Computed values

Calculations on Mg2AgGaTe4 (space group I-42m) (uniaxially strained by +1.5% along [001]) with TM yield an atomic volume of 32 A^3/atom.
Calculations on TaVGe2Si2 (space group C2/m) with r2SCAN yield an atomic volume of 14 A^3/atom.
With LDA, we obtain for ZnGaAlS2O2 (space group C2) ((001) plane strained biaxially by +1%) an atomic volume of 16 A^3/atom.
With r2SCAN, we obtain for Ag2B2SeS3 (space group P1) an atomic volume of 20 A^3/atom.
Calculations on MgGa2Te4 (space group I-4) with PBEsol yield an atomic volume of 31 A^3/atom.
With SevenNet-l3i5 (machine-learned potential), we obtain for La3YO (space group Pm-3m) an atomic volume of 28 A^3/atom.
With rMS-RPBEl, we obtain for MgCN2 (space group R-3m) an atomic volume of 11 A^3/atom.
With r2SCAN+D3(BJ), we obtain for ordered Cd0.6Hg0.4S (space group R3m) an atomic volume of 25 A^3/atom.
Calculations on GaAlO3 (space group R3m) (under 1.5 GPa pressure) with PET-MAD-S 1.6+D3(BJ) (machine-learned potential) yield an atomic volume of 10 A^3/atom.
Calculations on Rb2TiCl4Br2 (space group I4/mmm) (+0.8% biaxial strain in the (001) plane) with PET-OMat-S+D3(BJ) (machine-learned potential) yield an atomic volume of 29 A^3/atom.
In experiments on unstrained MgCu2SiS4 (Pmn21), the volume is 18.83 Å³/atom (293 K, diffraction). With SCAN+rVV10, we obtain for MgCu2SiS4 (space group Pmn21) ((010) plane strained biaxially by -3.6%) an atomic volume of 18 A^3/atom.
With PET-OMAD-S (machine-learned potential), we obtain for Ge8SiC (space group Imm2) ((001) plane strained biaxially by -3.6%) an atomic volume of 19 A^3/atom.